Simulation summary

Compound  Symmetry  Case  Method  Remark  Result  experimental value
Ge3 La2 Ni4 Zn1  P-4m2, No. 115  lattice parameters set to La2Rh4ZnGe3 values  AM05  -  density of states within about 0.2 eV of the Fermi level 0.758 states/eV per atom  -
Ba1 Cu1 Ni1 Si1  P63mc, No. 186  -  PET-OMat-S (machine-learned potential)  -  elastic constant C44 12.05 GPa; Poisson's ratio (Hill average) 0.313; longitudinal speed of sound in a polycrystal 4.195 km/s; transverse speed of sound in a polycrystal 2.189 km/s; elastic Debye temperature 265.1 K  -
Ca1 S2  I4/mcm, No. 140  lattice parameters set to BaS2 values  HSE06+BSE  -  binding energy of the lowest direct exciton 0.500 eV; energy of the lowest bright exciton 2.300 eV  -
Cu3 Ta1  P-6m2, No. 187  -  HSE06 hybrid DFT  -  calculated band gap 0.00 eV  -
bixbyite In2O3  Ia-3, No. 206  -  r2SCAN meta-GGA  without LO-TO splitting  top optical phonon 620 cm⁻¹  highest zone-centre phonon 636 cm⁻¹ (at 10 K, by Raman spectroscopy, on a single crystal)
Ag2 Pd3 Zn1  P4/mmm, No. 123  -  HSE06 hybrid DFT  -  density of states within about 0.2 eV of the Fermi level 0.202 states/eV per atom  -
Ca1 O6 Sc2 Zr1  R3, No. 146  -  r2SCAN meta-GGA  -  static permittivity 17.5  -
GeZr2O6  Cm  -  r2SCAN meta-GGA  doubtful  hole mass (harmonic mean over directions) 2.610 m_e  -
LaPdAuZn  R3m  -  MS1  -  volume 21.2 Å³ per atom  -
Hf3N4  R-3m  -  r²SCAN+SOC  -  energy of formation -1.79 eV per atom  -
Ba3 Ca1 O9 Ta2  P-3m1, No. 164  under +1.5% shear between [1-100] and [11-20]  HSE06+BSE  -  binding energy of the lowest direct exciton 0.649 eV; refractive index at 589 nm with excitons 2.186  -
NaCl-type GaN  -  -  DD-r²SCANH  -  calculated smallest direct gap 4.381 eV  GaN (2H, P63mc): band gap 3.5 eV (2 K, gap at Gamma)
N2 Ta1 Y1  R-3m, No. 166  -  SG4  -  density of states within about 0.2 eV of the Fermi level 0.328 states/eV per atom; mean Fermi velocity 6.556 10⁵ m/s  -
H1 Sb1 Sr2  P4/nmm, No. 129  lattice parameters set to Ca2SbH values  r2SCAN meta-GGA  -  calculated smallest direct gap 1.129 eV  -
Cu2 Ni1 O4 Si1  P2/m, No. 10  +0.8% [001] uniaxial strain  AM05+U  -  net moment 0.25 μB per atom  -
Ni2 O4 Pb1  Fd-3m, No. 227  -  r²SCAN+rVV10  -  volume 11.6 Å³ per atom  -